First-principles data

[HSE06] GaLiSi (P6₃/mmc, No. 194): formation energy = -0.1 eV/atom
[SevenNet-0 (machine-learned potential)] Ni₂TeY₂ (P6̄m2, No. 187): formation energy = -0.8 eV/atom
[PBEsol] NiRu₂ (P3̄m1, No. 164): elastic tensor component C13 = 138.7 GPa, elastic tensor component C33 = 555.4 GPa, elastic tensor component C44 = 122.5 GPa, polarization-averaged intraband plasma energy = 7.434 eV, ωp (basal plane) = 8.033 eV, unscreened plasma frequency along c = 6.059 eV
[LC-ωPBE] S₂SnZn (R3m, No. 160), +1.5% biaxial (0001) strain at constant perpendicular cell length: calculated electronic band gap = 5.9 eV
[HSE06] CoIn₂NiSb₂ (R3m, No. 160): density of electronic states g(E) within roughly 0.2 eV on either side of the Fermi level = 0.225 states/eV per atom
[LDA] Rb2AgBi (Cmcm): directionally averaged hole effective mass (harmonic mean) = 1.717 m0, shear modulus (VRH average) = 7.85 GPa, Hill-averaged Young's modulus = 20.92 GPa, Poisson's ratio (Voigt–Reuss–Hill average) = 0.333, longitudinal acoustic velocity (polycrystalline average) = 2.350 km/s
[HSE12s+SOC] Cs2KNaOAt2 (Immm): atomic volume = 40 Å³ per atom
[r2SCAN] antifluorite Li₂Te: atomic volume = 23 Å³ per atom; vs lab value: volume 22.93 Å³/atom (diffraction)
[optB88-vdW] Pb₄Se₅Sr (Immm, No. 71), in the SrSn₄Se₅ lattice: calculated electronic band gap = 0.8 eV
[HSE06] CsTaO3 (R-3): calculated minimum vertical band gap = 5.710 eV
[HSE06] AlCY₂Zn (P4/mmm, No. 123) (remark: without LO-TO splitting): highest phonon wavenumber at q = 0 (without LO–TO splitting) = 824 1/cm
[HSE06] vaterite CCaO₃ (Ama2 model): calculated electronic band gap = 6.7 eV
[r2SCAN] Hf₂InN (P6₃/mmc, No. 194), (112̄0) biaxial strain, ε = +2% (remark: without LO-TO splitting): highest phonon wavenumber at q = 0 (without LO–TO splitting) = 526 1/cm
[r2SCAN+D3(BJ)] IPTe (P3m1, No. 156) (remark: without LO-TO splitting): highest phonon wavenumber at q = 0 (without LO–TO splitting) = 313 1/cm
[optB88-vdW] Cu₂HfMgTe₄ (I4̄2m, No. 121): calculated minimum vertical band gap = 0.941 eV
[LDA] PdV (Pmma, No. 51), +1.5% [100] uniaxial strain: density of electronic states g(E) within roughly 0.2 eV on either side of the Fermi level = 1.250 states/eV per atom, ⟨vF⟩ = 2.727 10⁵ m/s
[PBEsol] O₃PdSr (P6₃mc, No. 186) (remark: without LO-TO splitting): highest phonon wavenumber at q = 0 (without LO–TO splitting) = 627 1/cm
[SCAN] ordered Cd₀.₂₅Zn₀.₇₅O (P4̄m2, No. 115), +0.5% [001] uniaxial strain: calculated electronic band gap = 0.6 eV; vs lab value: Cd0.25Zn0.75O (alloy, P63mc): band gap 2.46 eV (film, near-band-edge luminescence)
[HSE06] BaO₇Te₂Zn (Ama2, No. 40): atomic volume = 14 Å³ per atom; vs lab value: volume 14.12 Å³/atom (296 K, diffraction)
[rVV10] HfPt3S8 (P-3m1), -3% biaxial strain in the (0001) plane: calculated minimum vertical band gap = 1.027 eV
[PBEsol] CdPb₂Se₃ (P3̄m1, No. 164): conduction-band effective mass = 0.22 m0
[PET-OMAD-S (machine-learned potential)] ordered Sn₀.₃₇₅Si₀.₁₂₅Ge₀.₅ (Cm, No. 8) (remark: without LO-TO splitting): highest phonon wavenumber at q = 0 (without LO–TO splitting) = 328 1/cm
[rigid-ion Morse (force field)] rocksalt OZn (Fm3̄m, No. 225), under uniaxial strain of +1% in the [001] direction, other dimensions fixed (remark: without LO-TO splitting): highest phonon wavenumber at q = 0 (without LO–TO splitting) = 332 1/cm; vs lab value: unstrained OZn (P63mc): highest zone-centre phonon 551.7 cm⁻¹ (single crystal, 10 K, inelastic neutron scattering)
[r2SCAN] AlB2N3 (Cmc21), +3% biaxial strain in the (001) plane: strain energy Es = 27.49 meV per atom, half-trace of the in-plane stress tensor (compression negative) = 19.73 GPa